First-principles data

YLuO2H2 [P-4m2] was studied in DFT-r2SCAN, where its static dielectric constant ε_0 equals 15.0.
Within DFT-PBEsol, ScPdSn [P63mc] (remark: without LO-TO splitting) is found to have a maximum zone-center phonon frequency (no LO-TO splitting) of 247 1/cm.
In the lab, AlOCl (Pmmn) shows a volume of 16.71 Å³/atom (diffraction). AlOCl [Pmmn] was studied in PBEsol+D3(BJ), where its atomic volume equals 14.2 Å3/atom.
Within PET-OMat-S (machine-learned potential), InBi [P4/nmm] (+1.5% shear strain between [100] and [001]) is found to have an E_strain of 0.407 meV atom⁻¹ and a τ_shear of 0.271 GPa.
Within Hartree-Fock, InGaSe2 [I4/mcm] (on the lattice of InGaTe2) is found to have a theoretical minimum direct band gap of 5.483 eV.
Within DFT-PBEsol, V2MnFe [Fm-3m] is found to have an average DOS within approximately ±0.2 eV of the Fermi level of 1.126 states/eV per atom, an avg. Fermi velocity v_F of 2.292 10⁵ m/s, a spin polarization P close to the Fermi level of 40.12 % and a largest on-site spin moment of 0.436 Bohr magnetons.
Within DFT-PBEsol, In4P3As [P3m1] (remark: without LO-TO splitting) is found to have a maximum zone-center phonon frequency (no LO-TO splitting) of 326 1/cm.
Within DFT-PBEsol, KMgTlF4 [I4mm] is found to have a CBM effective mass of 0.59 m0.
MgZnS2 [I-42d] (+1% uniaxial strain along [110]) was studied in DFT-PBEsol, where its atomic volume equals 20.9 Å3/atom.
MgZnSe2 [R-3m] (-1.2% biaxial strain in the (10-10) plane) was studied in DFT (LDA), where its E_strain equals 2.728 meV atom⁻¹ and its mean in-plane normal stress in the tension-positive convention equals -1.929 GPa.
Within PET-MAD-S 1.6 (machine-learned potential), Cu4Si [I4/m] (+1.5% uniaxial strain along [001]) is found to have a lowest zone-center optical phonon frequency (negative if imaginary) of 126.9 1/cm.
Measurements on unstrained PdSb2 (Pa-3) find a volume of 22.45 Å³/atom (diffraction). Within PET-OMAD-S (machine-learned potential), PdSb2 [Pnnm] (-2.4% uniaxial strain along [010]) is found to have an atomic volume of 23.2 Å3/atom.
Within MACE-MPA-0 (machine-learned potential), CaSc2Pt3 [P4/mmm] is found to have a compression modulus of 92 GPa.
Ga2AlB2N5 [R3m] was studied in PET-OMAD-S (machine-learned potential) (remark: without LO-TO splitting), where its maximum zone-center phonon frequency (no LO-TO splitting) equals 1148 1/cm.
Within DFT (LDA), PdPtSn2S8 [P-1] is found to have a formation energy per atom of -0.53 eV atom⁻¹.
Within DFT-PBEsol, Sc2InTe2S2 [C2/m] is found to have an average DOS within approximately ±0.4 eV of the Fermi level of 0.334 states/eV per atom and a maximum zone-centre phonon frequency ω_max of the modelled cell of 312.1 1/cm.
V3Mo5 [P4/mmm] was studied in DFT-PBEsol, where its average DOS within approximately ±0.2 eV of the Fermi level equals 0.573 states/eV per atom, its VRH shear modulus G equals 103.9 GPa, its E_Hill equals 274.3 GPa, its second-order elastic constant C11 equals 457.5 GPa, its second-order elastic constant C12 equals 147.3 GPa and its second-order elastic constant C13 equals 154.5 GPa.
Experimentally, TaB2 (P6/mmm) has a volume of 8.93 Å³/atom (diffraction). Within DFT-PBEsol, hexagonal TaB2 is found to have an atomic volume of 9.0 Å3/atom.
SrCa3P2 [R-3m] was studied in HSE06+D3(BJ), where its theoretical band gap equals 0.00 eV.
Within G0W0+BSE, K3NaCl4 [Cmmm] is found to have a 589 nm refractive index with excitonic contributions included of 1.591.
Within DFT-PBEsol, LiAgB2Se4 [I-4] is found to have a m_h* (harmonic average over directions) of 0.797 m0, a VRH shear modulus G of 27.45 GPa, an E_Hill of 72.93 GPa, a second-order elastic constant C11 of 112.5 GPa and a second-order elastic constant C12 of 50.12 GPa.
Within DFT-PBEsol, ScCu2GaO4 [P-3m1] (+2.25% biaxial strain in the (0001) plane) is found to have a lowest zone-center optical phonon frequency (negative if imaginary) of 49.24 1/cm, a lattice thermal conductivity at 300 K, averaged over x, y and z of 11.01 W/m-K, a κ_L perpendicular to c at 300 K of 8.982 W/m-K, a c-axis lattice thermal conductivity at 300 K of 15.06 W/m-K and a directionally averaged lattice thermal conductivity at 300 K without isotope scattering of 11.15 W/m-K.
As2S3 [C2/m] (on the lattice of As2Se3) was studied in r2SCAN+D3(BJ), where its average nearest-neighbor distance equals 2.310 Å and its average first-shell bond length around the S site equals 2.488 Å.
VAu [P4/mmm] was studied in optB86b-vdW, where its theoretical band gap equals 0.00 eV.
Within vdW-DF3-opt2, HfTi3N2 [Imma] is found to have a theoretical band gap of 0.00 eV.
Within HISS, LaPtIn3 [I4mm] (+2% biaxial strain in the (001) plane) is found to have an average DOS within approximately ±0.2 eV of the Fermi level of 0.359 states/eV per atom, an E_strain of 4.262 meV atom⁻¹ and a mean in-plane normal stress in the tension-positive convention of 1.288 GPa.
Within rev-vdW-DF2, Zr2N [P-3m1] is found to have a formation energy per atom of -1.38 eV atom⁻¹.
When Ni3N (hexagonal, P6322) is measured, a = 4.62, c = 4.3 Å (recovered from 20 GPa and 2000 K, electron diffraction). When unstrained Ni3N (hexagonal, P6322) is measured, the density is 7.66 g/cm³. Ni3N [P6322] (+1.2% biaxial strain in the (10-10) plane) was studied in DFT-r2SCAN, where its c-axis lattice parameter equals 4.291 Å, its theoretical density equals 8.130 g cm⁻³, its average nearest-neighbor distance equals 1.865 Å, its shortest center-to-vertex distance in the Ni coordination polyhedron equals 1.865 Å, its d_max from Ni to its first coordination shell equals 1.878 Å and its out-of-plane strain normal to (10-10) equals -1.258 %.
CsKCaBrI3 [Imm2] (on the lattice of CsRbCaBrI3) was studied in HISS, where its theoretical band gap equals 5.09 eV.
Within DFT-r2SCAN, CsBaSrO6I [R3] (remark: doubtful) is found to have a m_h* (harmonic average over directions) of 3.142 m0.
Within GAM, CoNiAg [Imm2] (on the lattice of CoNiCu) is found to have a magnetization M of 0.78 μB per atom.
Within DFT-PBEsol, Ba4GeS5 [I4] is found to have an atomic volume of 29.8 Å3/atom.